KSbP2S6 (P21): calculated and measured properties

Volume. Calculations give 24.4 Å³/atom with r²SCAN+rVV10, 25.66 Å³/atom with r2SCAN and 26.96 Å³/atom with PBE. In the lab it is 24.63 Å³/atom (293 K, diffraction).

Band gap. Calculations give 3.51 eV with DD-RSH-CAM with spin-orbit coupling, 2.27 eV with PBE, 3.17 eV with HSE06, 3.50 eV with HISS, 3.77 eV with evGW0, 2.55 eV with r2SCAN and 2.48 eV with r²SCAN+rVV10. In the lab it is 2.9 eV (optical gap, give or take 0.1, at room temperature, by diffuse reflectance, on a powder).